Simulation summary

compound & space group & system & method & remark & valence band maximum below the vacuum level [eV] & experiment \\
\hline
KAg$_2$SbTe$_4$ & I$\bar{4}$2m & (100)-oriented surface, 11.0 Å film & RPBE & - & 4.49 & - \\
alpha-germanium(II) sulfide & - & two-dimensional structure, 3 layers & PBE0@PBE & - & 5.75 & GeS (orthorhombic layered, Pnma): ionisation energy 5.74 eV (XPS) \\
CsCl-type caesium iodide & - & (110)-oriented surface, 9.9 Å film & PBE+rVV10L & - & 4.92 & CsI (Pm-3m): ionisation energy 6.45 eV (photoelectric threshold) \\
K3GaP2 & C2/c & (110) surface, 21.8 Å film & optB88-vdW & - & 3.59 & - \\
ordered InSe$_{0.5}$S$_{0.5}$ & P3m1 & two-dimensional structure, 3 layers & PBE+D3(BJ) & doubtful & 5.80 & - \\
ordered Hf$_{0.5}$Zr$_{0.5}$O$_2$ & Pc & (010)-oriented surface, 5.0 Å film & BLYP & - & 7.08 & - \\
HfSn$_3$S$_6$Se$_2$ & - & two-dimensional structure & SCAN & - & 6.59 & - \\
Pb$_2$Sn$_2$S$_3$O & - & two-dimensional structure & GGA-PBEsol & - & 4.32 & - \\
K$_4$BePAs & R3m & (11$\bar{2}$0)-oriented surface, 8.5 Å film & HSE & - & 2.95 & - \\
GaAlSb2 & R3m & (11-20) surface, 11.0 Å film & PBEsol+D3 & - & 4.59 & - \\
B3 aluminium arsenide & - & (110)-oriented surface, 10.1 Å film & PBEsol+D3(BJ)-ATM & - & 5.34 & AlAs (F-43m): ionisation energy 6 eV \\
α-cristobalite silicon(IV) oxide & P4$_3$2$_1$2 & (001)-oriented surface, 5.3 Å film & HSE06@PBE & - & 9.11 & SiO2 (amorphous): ionisation energy 9.4 eV \\
Al2PAs & R3m & (11-20) surface, 17.7 Å film & PBEsol+D3(BJ) & - & 5.38 & - \\
SrGaSiH & P3m1 & (11-20) surface, 8.4 Å film & HSE06@PBE & - & 4.21 & - \\
ordered Ge$_{0.875}$Si$_{0.125}$ & C2/m & (110)-oriented surface, 13.0 Å film, hydrogen-capped & GGA-PBEsol & - & 4.40 & - \\
rutile hafnium(IV) oxide & P4$_2$/mnm & (001)-oriented surface, 6.4 Å film & HSE06@PBE & - & 7.71 & - \\
lithium aluminium oxide & P4$_1$2$_1$2 & (001)-oriented surface, 9.4 Å film & DFT-LDA & - & 6.63 & - \\
rock-salt MgS & Fm-3m & (110) surface, 14.6 Å film & PBEsol+D3(BJ) & - & 4.84 & - \\
Ga2TeS & - & sheet & DFT-LDA & doubtful & 5.07 & - \\
zinc-blende GaN & F-43m & (110) surface, 7.9 Å film & HSE06@PBE & - & 6.61 & GaN (P63mc): ionisation energy 7.5 eV (p-type; sum of electron affinity and band gap) \\
ordered AlSe$_{0.5}$S$_{0.5}$ & R3m & two-dimensional structure, 2 layers & r2SCAN+D4 & - & 6.06 & - \\
MgSnAs2 & R3m & (11-20) surface, 4.3 Å film & vdW-DF-cx & - & 5.48 & - \\
ordered Cd$_{0.5}$Zn$_{0.5}$Se & Cm & (010)-oriented surface, 4.1 Å film & GGA-PBEsol & - & 5.96 & - \\
w-BN & P63mc & (11-20) surface, 12.7 Å film & GGA-PBEsol & - & 6.72 & - \\